A (112̄0)-oriented surface of SrMg₂P₂ (strontium magnesium phosphide) in P3̄m1 (d_slab = 8.6 Å) was studied in HSE06 hybrid DFT, where its calculated bandgap equals 2.24 eV.
Within DFT (PBEsol), the (11-20) surface of HfAuAl in P63/mmc (6.7 Å film) is found to have a calculated bandgap of 0.00 eV.
A (010)-oriented surface of Cu-Zn-Al compound Cu₄ZnAl in C2/m (d_slab = 7.0 Å) was studied in HSE06 hybrid DFT, where its calculated bandgap equals 0.00 eV.
Within rev-vdW-DF2, 1T''-VTe₂ is found to have a calculated bandgap of 0.00 eV.
Cu₂SiSe₃ in Cc was studied in revPBE0, where its calculated bandgap equals 2.23 eV.
Within TM, the Ca-Ga-Al compound CaGaAl₂ in Pnma is found to have a calculated bandgap of 0.00 eV.
Within DFT (PBEsol), Ti₃Co₃NiPtAl₂ in Cm is found to have a calculated bandgap of 0.00 eV.
Within HISS+SOC, Sc₃PTe in P2₁/m is found to have a calculated bandgap of 0.00 eV.
Sr₂LaTe₃ (strontium lanthanum telluride) in P3̄m1 was studied in HSE06 hybrid DFT, where its calculated bandgap equals 0.00 eV.
A (110)-oriented surface of Ca₂GaSi (calcium gallium silicide) in Amm2 (d_slab = 8.9 Å) was studied in HSE06 hybrid DFT, where its calculated bandgap equals 0.00 eV.
A (110)-oriented surface of Mn-Co-Al compound MnCo₄Al₅ in P4/mmm (d_slab = 8.0 Å) was studied in DFT (PBEsol), where its calculated bandgap equals 0.00 eV.
Within HISS+SOC, the (100) surface of TaPd2 in Immm (7.1 Å film) is found to have a calculated bandgap of 0.00 eV.
The (010) surface of Sc6NiGa5 in Cmmm (6.9 Å film) was studied in DFT (PBEsol), where its calculated bandgap equals 0.00 eV.
A (110)-oriented surface of Ti-W-Zn compound Ti₃W₂Zn in P4/mmm (d_slab = 9.0 Å) was studied in HSEsol, where its calculated bandgap equals 0.00 eV.
Experiment gives BaS2 (C2/c) a band gap of 2.72 eV (nanostructure, diffuse reflectance). BaS₂ (barium sulfide) in C2/c was studied in optB88-vdW, where its calculated bandgap equals 1.42 eV.
Within HSE06 hybrid DFT, Pb4S3 in C2/m is found to have a calculated bandgap of 0.00 eV.
Sr₃RhN₃ (strontium rhodium nitride) in P6₃/m was studied in r2SCAN+SOC, where its calculated bandgap equals 0.00 eV.
Within HSE06 hybrid DFT, a (101̄0)-oriented surface of NbCrSi (niobium chromium silicide) in P6̄2m (d_slab = 11.4 Å) is found to have a calculated bandgap of 0.00 eV.
Ba₄C₂N₄Br₂ICl in P1 was studied in HSE06 hybrid DFT, where its calculated bandgap equals 4.88 eV.
A (010)-oriented surface of Pb₆Se₅Te in C2/m (d_slab = 13.1 Å) was studied in DFT (PBEsol), where its calculated bandgap equals 0.79 eV.
A (010)-oriented surface of V-Mo-Mn compound V₆Mo₂Mn in C2/m (d_slab = 4.3 Å) was studied in HSE06 hybrid DFT, where its calculated bandgap equals 0.00 eV.
the Mn-Al-Ga compound Mn₂Al₅Ga in Cmmm was studied in r2SCAN meta-GGA, where its calculated bandgap equals 0.00 eV.
Within HSE06 hybrid DFT, a (110) thin film of Ta-Pt compound TaPt₅ (slab thickness ca. 14 Å, Miller indices {311} in the underlying cubic lattice, Pd substitution at the outermost Pt positions) is found to have a calculated bandgap of 0.00 eV.
Within r2SCAN+D3(BJ), a (110)-oriented surface of Hf-Mo-Pd compound Hf₄MoPd in P4/mmm (d_slab = 7.0 Å) is found to have a calculated bandgap of 0.00 eV.
Within r2SCAN+SOC, a (110)-oriented surface of V-W-Rh compound V₂WRh in P4/mmm (d_slab = 6.4 Å) is found to have a calculated bandgap of 0.00 eV.
A (010)-oriented surface of Pd₂PtGe₂ (palladium platinum germanide) in Cmc2₁ (d_slab = 20.4 Å) was studied in vdW-DF-cx, where its calculated bandgap equals 0.00 eV.
Within HSE06 hybrid DFT, a (101̄0)-oriented surface of Ti₃Nb₃GeSi₂ in P6̄2m (d_slab = 5.9 Å) is found to have a calculated bandgap of 0.00 eV.
Within DFT (PBEsol), the Sc-Cu-Sn compound Sc₂Cu₂Sn in P4/mbm is found to have a calculated bandgap of 0.00 eV.
Within mBEEF, a (001) thin film of Au-Ag-In compound AuAgIn (thickness ~9 Å, Cu replacing the outermost Au atoms) is found to have a calculated bandgap of 0.00 eV.
Within N12-SX, a (112̄0) thin film of ScTlGeCl₆ (about 10 Å thick, orientation given in the ordered crystal's axes, with bromine in place of the outermost chlorine) is found to have a calculated bandgap of 4.10 eV.
the Ti-Ir-Pd-Cu compound TiIrPdCu in F4̄3m was studied in HSE06 hybrid DFT, where its calculated bandgap equals 0.00 eV.
In₅AlAs₆ (indium aluminum arsenide) in P31m was studied in N12-SX, where its calculated bandgap equals 0.91 eV.